{"formula": "Rh9Er2B6", "sg": "P6/mmm", "xc": "r2SCAN", "remark": "4f moments left out", "magnetic moment [μB/atom]": 0.00}
{"formula": "SnV72Ge23N24", "sg": "Fmm2", "xc": "r2SCAN", "remark": "the magnetic order is undecided", "magnetic moment [μB/atom]": 0.01}
{"formula": "BiNaGeTe3", "sg": "P3m1", "xc": "HSE06+D3", "magnetic moment [μB/atom]": 0.00}
{"formula": "Rh16W7O48S", "sg": "Fmmm", "xc": "r2SCAN", "magnetic moment [μB/atom]": 0.00}
{"formula": "Al3CuDy2", "sg": "R-3m", "xc": "r2SCAN", "remark": "4f moments left out", "magnetic moment [μB/atom]": 0.00}
{"formula": "Pd9VSc2", "sg": "P4/mmm", "xc": "r2SCAN", "magnetic moment [μB/atom]": 0.00}
{"formula": "Ta2Cd2O7", "sg": "Fd-3m", "xc": "HSE06", "magnetic moment [μB/atom]": 0.00}
{"formula": "SnAc2Te", "sg": "I41/amd", "xc": "r2SCAN", "magnetic moment [μB/atom]": 0.00}
{"formula": "Ca3Si2O6(OH)2·2H2O", "sg": "Cc", "xc": "r2SCAN", "magnetic moment [μB/atom]": 0.00}
{"formula": "PtCuTe4", "sg": "P2/m", "xc": "r2SCAN", "magnetic moment [μB/atom]": 0.00}
{"formula": "NiSi3P4", "sg": "I-42m", "xc": "r2SCAN", "magnetic moment [μB/atom]": 0.00}
{"formula": "FeCo16Ge7O32", "sg": "Cm", "xc": "HSE06", "remark": "the magnetic order is undecided", "magnetic moment [μB/atom]": 0.79}
{"formula": "Hf6C5Cl", "sg": "C2/m", "xc": "r2SCAN", "magnetic moment [μB/atom]": 0.00}
{"formula": "Pb3(BO3)2", "sg": "C2/m", "xc": "optB86b-vdW", "magnetic moment [μB/atom]": 0.00}
{"formula": "ZnNdPO", "sg": "R-3m", "expt.": "saturation moment per atom 0.42 μB (trigonal rhombohedral bilayer triangular lattice, single crystal, in a saturating field, magnetization)", "xc": "r2SCAN", "remark": "4f moments left out", "magnetic moment [μB/atom]": 0.00}
{"formula": "MnLi2I6", "sg": "R-3", "xc": "r2SCAN+rVV10", "magnetic moment [μB/atom]": 0.33}